Computed values

α-calcium (110), film 11.7 angstroms in thickness by MEAM (force field) => surface energy 0.47 J/m^2
monoclinic SnSi7 (Pm, No. 6) by DFT-PBE => cell parameter a 7.935 Å, b 3.963 Å, c lattice constant 11.90 Å
monoclinic CoGe (C2/m), (100) surface, 11.6 Å film by DFT-PBE => surface energy 1.65 J/m^2
monoclinic SnHfSe2Te2 (Pm, No. 6) by r2SCAN+D3(BJ) => cell parameter a 6.617 Å, b 3.831 Å, c lattice constant 6.984 Å, ρ_calc 6.663 g/cm3, nearest-neighbor distance averaged over all atoms 2.731 Å, interaxial angle β in the conventional cell 90.53 degrees
tetragonal Hf2MgN3I (P4/mmm, No. 123) by PET-OMat-S (machine-learned potential) => elastic tensor component C44 30.86 GPa, Voigt-Reuss-Hill Poisson ratio ν_VRH 0.278, vL (polycrystal) 4.741 km/s, S-wave velocity of the polycrystalline material 2.628 km/s, elastic Debye temperature θD 352.4 K
orthorhombic iron diselenide (010), film 17.4 angstroms in thickness by r2SCAN+rVV10 (remark: doubtful) => conduction band minimum below the vacuum level 4.90 eV
CdS (P63/mmc), (11-20) surface, 7.6 Å film by vdW-DF-cx => conduction band minimum below the vacuum level 4.86 eV [measured: CdS (P63mc): electron affinity = 4.8 eV (single crystal, photoemission)]
monoclinic AgMo3 (P2/m, No. 10), neutral N_{i} center, 24-atom simulation cell, Mo-rich chemical potentials by DFT (r2SCAN) => formation energy E_f -0.71 eV
FeNi, (101) surface slab, approx. thickness: 10 Å, orientation: {111} (parent cubic basis), substitution: Al for outermost Fe by DFT-PBE => WF 4.71 eV
alpha-silicon nitride (P31c, No. 159), S_{N} center (site 4 of 4), 1 of 16 replaced by PBE+D3 (remark: doubtful: the moment doesn't fit the electron count, so bands are partly filled on this k-mesh) => total magnetic moment per cell 0.884 Bohr magnetons, largest single-site spin moment (m_max) 0.051 Bohr magnetons
orthorhombic vanadium(III) oxybromide (Pmmn, No. 59), two-dimensional structure, 1-layer slab by PBE+D3(BJ) => WF 4.94 eV
tetragonal hafnium germanate (001) (I4_1/a, No. 88), film 7.9 angstroms in thickness by DFT-PBEsol => ionisation energy 7.60 eV